First-principles data

With GW (G₀W₀@PBE), we obtain for Al$_2$SbAs [#115] a calculated minimum vertical band gap of 1.344 eV. With GGA-PBE, we obtain for Ti$_2$ZrPb$_3$O$_9$ [#99] a ΔE$_f$ of -2.4 eV atom⁻¹. With rev-vdW-DF2, we obtain for half-Heusler CoTiSb [#216] (at 2 GPa) (remark: without LO-TO splitting) a highest phonon wavenumber at q = 0 (without LO–TO splitting) of 259 cm⁻¹. In the lab, CoTiSb (half-Heusler, F-43m) at ambient pressure shows a highest zone-centre phonon of 264 cm⁻¹ (300 K, Raman spectroscopy). Calculations on Bi$_2$ReBa [#119] with GGA-PBE yield a volume per atom of 31 Å³ per atom.